First-principles data

Within DFT (PBEsol), HfZrO4 in Pmmn is found to have a lowest ω_opt(Γ) (< 0 if imaginary) of 41.49 1/cm, an orientationally averaged electronic relative permittivity εr,∞ of 5.364 and a n∞ (orientational average) of 2.316.
Ni₃Cu₃Sn₂ in #160 (at 3 GPa) was studied in r2SCAN meta-GGA, where its mean atomic volume equals 13.0 Å³/atom.
NbAsI in Cm (-3% uniaxial strain along [100]) was studied in DFT (PBE), where its a equals 18.92 Å, its b equals 3.613 Å, its cell length c equals 6.929 Å, its ρ_calc equals 6.203 g/cm³, its mean NN distance equals 2.624 Å and its minimum distance from Nb to its nearest neighbors equals 2.474 Å.
ordered Hg₀.₅Zn₀.₅S in #186 (+1.6% axial strain in the [11-20] direction) was studied in MACE-MPA-0+D3(BJ) (machine-learned potential) (remark: without LO-TO splitting), where its maximum zone-center phonon frequency (no LO-TO splitting) equals 325 1/cm.
Within r2SCAN meta-GGA, tetragonal BaTiO₃ (remark: doubtful) is found to have a minimum distance from O to its nearest neighbors of 1.822 Å.
PbVNAs in #156 was studied in PET-OMat-S (machine-learned potential), where its mean atomic volume equals 19.0 Å³/atom.
Within WC, Sc₂GaN₃ in #139 is found to have a calculated energy gap of 0.35 eV.
CO₂ in #180 was studied in DFT (PBEsol), where its mean atomic volume equals 8.1 Å³/atom. In experiments on CO2 (Pa-3), the volume is 14.82 Å³/atom (150 K, diffraction).
Within DFT (PBEsol), Mg₃As₂ in #164 (lattice fixed to that of Mg₃Sb₂) (remark: doubtful: the gap is so narrow that the bands may be crossed or inverted) is found to have a calculated energy gap of 0.04 eV. Experiment gives unstrained Mg3As2 (cubic, Ia-3) a band gap of 2.6 eV.
PbSi4C3Ge2 in P3m1 was studied in rVV10, where its mean atomic volume equals 15.8 Å³/atom.
ordered NiSi₀.₂₅Ge₀.₇₅ in #6 (+1% axial strain in the [010] direction) was studied in PET-OMAD-S (machine-learned potential), where its strain energy equals 0.227 meV per atom and its uniaxial stress (tension positive) equals 0.581 GPa.
HfO₂ in #137 was studied in PBEsol+SOC (remark: doubtful), where its hole eff. mass (directional harmonic avg.) equals 1.220 m0.
Within r2SCAN meta-GGA, YAl₃In₂N₆ in #156 is found to have a formation energy from the elements of -0.82 eV atom⁻¹.
NbPb₂CGe₂ in #156 was studied in DFT (PBE), where its formation energy from the elements equals 0.67 eV atom⁻¹.
An ultrathin sheet of NbWSe₄ (under an in-plane biaxial strain of +0.5%) was studied in DFT (PBEsol), where its average DOS within approximately ±0.2 eV of the Fermi level equals 0.572 states/eV per atom, its strain energy equals 0.391 meV per atom and its average in-plane stress σ2D (+ tensile, − compressive) equals 0.610 N/m.
ordered CdTe₀.₇₅Se₀.₂₅ in #215 was studied in DFT (PBEsol), where its mean atomic volume equals 32.7 Å³/atom.
SbAlP2 in R3m was studied in DFT-LDA, where its calculated energy gap equals 0.00 eV.
Within rSCAN, a sheet of C (+2.4% biaxial strain in its plane) is found to have a calculated energy gap of 0.00 eV.
Within ADP (force field), hexagonal close-packed Zr (-1.2% equibiaxial strain in (0001)) is found to have a strain energy of 4.543 meV per atom and a mean in-plane stress (negative in compression) of -2.623 GPa.
Within r2SCAN meta-GGA, Re₂MoO₉ in #139 (I4/mmm ordering, 56% unlike pairs) is found to have a calculated energy gap of 0.00 eV.
Within DFT (PBEsol), an ultrathin sheet of ZrS₂ (under an in-plane biaxial strain of -1.5%) is found to have a calculated energy gap of 0.84 eV.
FeSeS in #31 was studied in HSE06 hybrid DFT, where its calculated Eg (direct) equals 2.183 eV.
Li2PdO2 in Immm (-2.25% uniaxial strain along [010], other dimensions held) was studied in DFT (PBEsol), where its strain energy equals 2.981 meV per atom and its uniaxial stress (tension positive) equals -3.647 GPa.
Mo3ReS4Te4 in Pm (at 2 GPa) was studied in r2SCAN+D3(BJ), where its average DOS within approximately ±0.4 eV of the Fermi level equals 0.310 states/eV per atom.
CrMoO₆ in #38 was studied in revTPSS, where its calculated energy gap equals 0.00 eV.
KPd₂O₃ in #166 was studied in DFT (PBEsol), where its calculated Eg (direct) equals 0.615 eV.
BaCr₂SnO₆ in #123 was studied in DFT (PBEsol), where its total magnetic moment per atom equals 0.40 μB per atom.
Within DFT (PBEsol), TaVN₂ in #25 is found to have a formation energy from the elements of -1.32 eV atom⁻¹.
Within rigid-ion Morse (force field), Mg2GeSiO6 in R3 is found to have a C44 of 63.83 GPa.
Pb₂FeTaO₆ in #123 (+1.6% equibiaxial strain in (001)) was studied in HSE06 hybrid DFT (remark: not the ground state), where its total magnetic moment per atom equals 0.50 μB per atom.
Li₃Pb in #225 (lattice fixed to that of Li₃Ge) was studied in DFT (PBEsol) (remark: without LO-TO splitting), where its maximum zone-center phonon frequency (no LO-TO splitting) equals 435 1/cm.
delafossite CuInO2 in R-3m (+1.6% biaxial strain in the (10-10) plane, other dimensions held) was studied in DFT (PBE) (remark: doubtful: the gap is so narrow that the bands may be crossed or inverted), where its calculated Eg (direct) equals 0.421 eV.